Calculated properties

At the AM05 level, hexagonal-diamond Ge [P6_3/mmc] (+2.4% biaxial strain parallel to (11-20)) shows a volume of 24.1 Å³ per atom. When unstrained Ge (Fd-3m) is measured, the volume is 22.63 Å³/atom (diffraction).
According to vdW-DF3-opt1, BC8 Si (+2.4% [111] uniaxial strain) has a volume of 18.6 Å³ per atom. When unstrained Si (Ia-3) is measured, the volume is 18.26 Å³/atom (diffraction).
According to SOGGA, SbScTe [P4/nmm] has a volume of 25.3 Å³ per atom.
At the PBEsol level, CdS2Sn [R-3m] shows a volume of 21.7 Å³ per atom.
At the HSEsol level, As2Hg3In3PSe3 [Cm] shows a volume of 27.4 Å³ per atom.
At the PET-OMat-S (machine-learned potential) level, red P2Zn shows a volume of 20.2 Å³ per atom. Measurements on P2Zn (P43212) find a volume of 19.82 Å³/atom (diffraction).
At the MS-PBEl level, Mn3Si [Pm-3m] shows a volume of 11.4 Å³ per atom. In the lab, Mn3Si (Fm-3m) shows a volume of 11.71 Å³/atom (diffraction).
According to WC, Al2Te3 [I4_1md] has a volume of 34.6 Å³ per atom.
At the GFN1-xTB (tight binding) level, AsIn3P2 [Imm2] shows a volume of 27.0 Å³ per atom.
According to PBEsol, AlAs2In5N4 [P3m1] has a volume of 18.3 Å³ per atom.
At the WC level, SrSiN2 [I-42d] shows a volume of 13.1 Å³ per atom. In experiments on SrSiN2 (P21/c), the volume is 13.71 Å³/atom (150 K, diffraction).
According to r²SCAN+rVV10, GeNbS6Zr [P3m1] has a volume of 20.5 Å³ per atom.
According to r²SCAN, AlV2 [Fmmm] has a volume of 13.8 Å³ per atom.
According to r²SCAN+D3(BJ)-ATM, CuI2Rb3 [Immm] (+0.5% biaxial strain parallel to (001)) has a volume of 47.8 Å³ per atom.
At the PBEsol level, AgSnY2 [Amm2] shows a volume of 25.6 Å³ per atom.
At the vdW-DF2 level, As4Ca4CdZn [Cm] shows a volume of 26.8 Å³ per atom.
At the SCAN level, Al2Cu2HfPd2Ti [P-4m2] shows a volume of 14.6 Å³ per atom.
At the PET-OMAD-S+D3(BJ) (machine-learned potential) level, ordered Ga0.2Al0.8As [I-4m2] shows a volume of 22.2 Å³ per atom.
According to HISS, delafossite CuInO2 [R-3m] (-1.5% [11-20] uniaxial strain) has a volume of 13.4 Å³ per atom. In the lab, unstrained CuInO2 (R-3m) shows a volume of 13.60 Å³/atom (diffraction).
According to PET-MAD-S 1.6 (machine-learned potential), GeSi4C5 [P3m1] has a volume of 10.7 Å³ per atom.
At the r²SCAN level, Mg4O5S3 [R3] shows a volume of 12.7 Å³ per atom.
At the r²SCAN+D4 level, CsKTe [R-3m] shows a volume of 52.1 Å³ per atom.
According to r²SCAN, CoSn2 [Fm-3m] has a volume of 19.3 Å³ per atom. In the lab, CoSn2 (I4/mcm) shows a volume of 18.42 Å³/atom (diffraction).
According to r²SCAN+D3(BJ), AgNCO [Cmcm] (-0.8% biaxial strain in the (010) plane) has a volume of 14.5 Å³ per atom.
At the HSE06 level, Se4Sn3Zn [Amm2] shows a volume of 26.8 Å³ per atom.
At the r²SCAN level, B2Ti2Zr [I4/mmm] shows a volume of 12.9 Å³ per atom.
At the optPBE-vdW level, CdMgSe3Zn [Imm2] shows a volume of 27.0 Å³ per atom.
According to PBEsol, RhRuVZn [F-43m] has a volume of 13.1 Å³ per atom.
According to PET-MAD-S 1.6 (machine-learned potential), C6HfTa2W3 [P4/mmm] has a volume of 10.8 Å³ per atom.
At the WC level, BaCd2O3 [Immm] shows a volume of 15.9 Å³ per atom.
At the HSE06 level, GeIn2STe2 [P3m1] shows a volume of 27.5 Å³ per atom.
According to PET-OMat-S (machine-learned potential), Au2Ga2SeTe3 [C2] has a volume of 29.8 Å³ per atom.